Computed values

## VWCO (R3m)
DFT-PBE results
V/N: 11 Å³ per atom

## ordered Hf0.5Zr0.5C (P4/mmm, No. 123), superlattice with 1/1 periodicity
RPBE results
V/N: 13 Å³ per atom

## ordered Sc0.5In0.5N (R-3m, No. 166), (10-10)-plane biaxial strain: -1.2%
DFT-PBEsol results
V/N: 12 Å³ per atom

## hcp Re (P63/mmc), -1.5% biaxial strain in the (10-10) plane
DFT-PBE results
V/N: 15 Å³ per atom
expt.: unstrained Re (P63/mmc): volume = 14.71 Å³/atom (diffraction)

## Zr2HfCN2 (P-3m1, No. 164)
SevenNet-0 (machine-learned potential) results
V/N: 12 Å³ per atom

## LiPdIn2 (Fm-3m, No. 225)
PET-OMAD-S (machine-learned potential) results
V/N: 17 Å³ per atom

## CdO (Fm-3m)
DFT (LDA) results
V/N: 13 Å³ per atom
expt.: volume = 12.94 Å³/atom (diffraction)

## rock-salt NaCl (Fm-3m), at 4 GPa
DFT-PBE results
V/N: 20 Å³ per atom
expt.: NaCl (Fm-3m) at ambient pressure: volume = 22.42 Å³/atom (295 K, diffraction)

## LaVBN (P4/nmm, No. 129)
PET-OMat-S (machine-learned potential) results
V/N: 14 Å³ per atom

## MgIn2GeN4 (I-4, No. 82)
PET-OMAD-S (machine-learned potential) results
V/N: 14 Å³ per atom

## NaCl-type strontium selenide, uniaxial [001] strain of +0.75%
DFT-PBE results
V/N: 32 Å³ per atom
expt.: unstrained SrSe (Fm-3m): volume = 30.23 Å³/atom (diffraction)

## Nb3W (Fm-3m, No. 225)
DFT-PBEsol results
V/N: 17 Å³ per atom

## SnGeO4 (Cmmm)
MS2 results
V/N: 11 Å³ per atom

## ordered AlP0.5Sb0.5 (P-4m2, No. 115), uniaxial [100] strain of -1%
PBE+D3(BJ) results
V/N: 24 Å³ per atom

## BaSb2O6 (P-31m)
PET-OMat-S (machine-learned potential) results
V/N: 16 Å³ per atom
expt.: volume = 15.59 Å³/atom (294 K, diffraction)

## rock-salt NbC (Fm-3m), at 3 GPa
RPBE results
V/N: 11 Å³ per atom
expt.: NbC (Fm-3m) at ambient pressure: volume = 11.16 Å³/atom (diffraction)